Calculated properties

GGA-PBE predicts that Al7Ho2 [C2/m] has an E_form of -0.35 eV atom⁻¹. HSEsol gives AuCuK2Cl6 [P21/c] an E_form of -1.17 eV atom⁻¹. r2SCAN+rVV10 predicts that La2PbSe4 [I-42d] has an E_form of -1.87 eV atom⁻¹. r2SCAN+rVV10 predicts that Ge2AsTe [R-3m] has an E_form of -0.03 eV atom⁻¹. r²SCAN predicts that MgCaP2S6 [R3] has an E_form of -1.04 eV atom⁻¹. GGA-PBE predicts that Be3PbO4 [P-62c] has an E_form of -2.23 eV atom⁻¹. When BiTeCl (P63mc) is measured, the formation enthalpy is -165 kJ/mol (give or take 0.023, at 298 K, from vapour pressures). r2SCAN+rVV10 predicts that bismuth telluride chloride [P-3m1] has an E_form of -0.71 eV atom⁻¹. GGA-PBE predicts that AuNaCs2I4Cl2 [P21/c] (no spin) has an E_form of -1.07 eV atom⁻¹. r²SCAN gives Ti2Na2As2O [I4/mmm] an E_form of -1.44 eV atom⁻¹. r²SCAN predicts that Ti3Co3SiB2 [P-62m] has an E_form of -0.66 eV atom⁻¹. GGA-PBEsol gives TiCrAs2 [P-6m2] an E_form of -0.57 eV atom⁻¹. r²SCAN gives EuUO3 [Pnma] an E_form of -3.40 eV atom⁻¹. r2SCAN+U gives MoBe2LiO4 [R-3m] an E_form of -2.32 eV atom⁻¹. HSE predicts that BiCaLi [F-43m] has an E_form of -0.81 eV atom⁻¹. r²SCAN gives K2CaAs2O7 [C2/c] an E_form of -2.07 eV atom⁻¹. HSEsol predicts that SnAg2BaSe4 [I222] has an E_form of -0.86 eV atom⁻¹. Experiment gives GaMnCo2 (Fm-3m) a formation enthalpy of -120 kJ/mol (powder, 298 K, high-temperature direct synthesis calorimetry). GGA-PBE gives Heusler GaMnCo2 an E_form of -0.21 eV atom⁻¹. r²SCAN predicts that Rh4LaBaP4 [P4/mmm] has an E_form of -1.14 eV atom⁻¹. GGA-PBE predicts that B19 PtMo has an E_form of -0.33 eV atom⁻¹. GGA-PBE gives NiYLi4Si2 [R-3m] an E_form of -0.35 eV atom⁻¹. r²SCAN gives La2Fe2Co12Zn3 [R3m] an E_form of -0.05 eV atom⁻¹. r²SCAN gives Sr2SCl2 [P63mc] an E_form of -2.65 eV atom⁻¹. r2SCAN+rVV10 gives VSeI [P-3m1] an E_form of -0.79 eV atom⁻¹. r²SCAN predicts that Ba4O3I2 [Ibam] has an E_form of -2.63 eV atom⁻¹.